Computed values

crystal & space group & case & method & remark & result & experiment \\
\hline
rock-salt RbF & Fm-3m & (110) surface, ending in half a plane of RbF over RbF, from the bulk band edges & HSE06 & - & ionization energy 7.3 eV & - \\
γ-TeO2 & P212121 & - & r²SCAN & - & theoretical least direct gap with spin-orbit coupling 3.53 eV & TeO2 (alpha-TeO2 (paratellurite), P41212): smallest direct gap 3.79 eV (powder, diffuse reflectance spectroscopy) \\
Ge(SO3)2 & P21/c & Cl on O's site, site 4e at 0.3 0.72 0.59, in the growth that favours it most & r²SCAN with HSE06 band edges & - & formation energy with Fermi level at valence band top (charge +1) -0.03 eV; formation energy with Fermi level at valence band top (charge 0) 2.60 eV; formation energy with Fermi level at valence band top (charge -1) 6.68 eV & - \\
LiSi2N3 & Cmc21 & Si on N's site, site 4a at 0 0.23 0.57 & r²SCAN with HSE06 band edges & further charges may be stable & transition level above valence band (+3/+2) 0.72 eV; transition level below conduction band (+3/+2) 5.79 eV; transition level above valence band (+2/+1) 1.99 eV; transition level below conduction band (+2/+1) 4.52 eV; transition level above valence band (+1/0) 2.07 eV; transition level below conduction band (+1/0) 4.43 eV & - \\
InGaZnO4 & P2/m, #10 & (Mg_{Zn} + V_{Zn}) complex, atomically ordered alloy & HSE06 & the host may rearrange around Mg_Zn–v_Zn(+1); a lower state of Mg_Zn–v_Zn(+1) may be missing & transition level above valence band (+1/-2) 1.20 eV; transition level below conduction band (+1/-2) 1.78 eV & - \\
KBaYSi2O7 & P21/c, #14 & N_{O}, Wyckoff position 4e at (0.18, 0.7, 0.76) & HSE06 & - & transition level above valence band (0/-1) 2.62 eV; transition level below conduction band (0/-1) 3.87 eV & - \\
Zn0.25Cd0.75TiO3 & R-3, #148 & random substitutional alloy & r²SCAN & - & formation energy -2.6 eV per atom & - \\
Bi2Se2S & R3m, #160 & N_{Se}, site at 0 0 0.39, multiplicity 3, Wyckoff letter a & r²SCAN+rVV10 with HSE06 band edges & further charges may be stable & transition level above valence band (+1/-1) 0.02 eV; transition level below conduction band (+1/-1) 1.09 eV & - \\
Na2Ga2GeSe6 & Fdd2 & (100) surface, ending in Se over Na and, on the other side, ending in Se over Ge & r²SCAN+rVV10 & - & mean surface energy 0.60 J/m²; filled surface states above valence top 0.86 eV; mean tensile surface stress averaged over directions 0.0 N/m & - \\
hexagonal Dy2O3 & - & S_{O}, 1a site (0, 0, 0), most favorable growth conditions for the defect & r²SCAN with HSE06 band edges & further charges may be stable & formation energy with Fermi level in mid gap 1.37 eV & - \\
TiOI & Pmmn, #59 & - & HSE06 & - & theoretical layer band gap 1.77 eV & - \\
BaIrIn4 & Pmma, #51 & (1 0 1) surface plane, terminated by half a plane of In over Ba & r²SCAN & - & outer atoms move out from slab middle (In) -0.02 Å & - \\